According to PBEsol, monoclinic ordered In0.625Ga0.375S (space group C2, no. 5) has a d_avg (S site to first-shell neighbours) of 2.580 Å. According to PBEsol, monoclinic SrZrCo4Ge4 (space group C2/m, no. 12) (under biaxial strain of +2.25% in the (010) plane) has a unit cell dimension a of 11.06 Å, a lattice constant b of 3.821 Å, a cell length c of 7.965 Å, a ρ of 7.444 g/cm^3, an average nearest-neighbor distance of 2.440 Å and a shortest Ge nearest-neighbour distance of 2.284 Å. At the r2SCAN level, monoclinic ZrGeSi2O8 (space group C2/m, no. 12) (at 2 GPa) shows a distance from O to its farthest first-shell neighbor of 2.038 Å and a (V − V_0)/V_0 of -0.737 %. According to PBEsol, tetragonal CuZr2 (space group I4/mmm, no. 139) has a volume per atom of 19 Å³ per atom. As measured, it has a volume of 19.33 Å³/atom (diffraction). At the PBE0@PBE level, trigonal In2AlGaN4 (space group P3m1, no. 156) shows a calculated direct gap E_g,dir of 2.360 eV. At the PBE level, rock-salt YbSe (space group Fm-3m) (remark: 4f levels left out) shows a reciprocal of the direction-averaged inverse hole effective mass of 0.337 mₑ. According to PBEsol, orthorhombic Cd3Se2Te (space group Cmc2_1, no. 36) (+2% biaxial strain in (010), no Poisson relaxation) has a ΔE vs. the undeformed cell of 7.018 meV/atom and a mean in-plane stress σ_∥ (positive = tensile) of 2.001 GPa. At the SevenNet-0 (machine-learned potential) level, tetragonal WP (space group I4_1md, no. 109) (uniaxial [100] strain of +3%, laterally clamped) shows a ΔE vs. the undeformed cell of 9.965 meV/atom and a uniaxial stress (tension positive) of 6.805 GPa.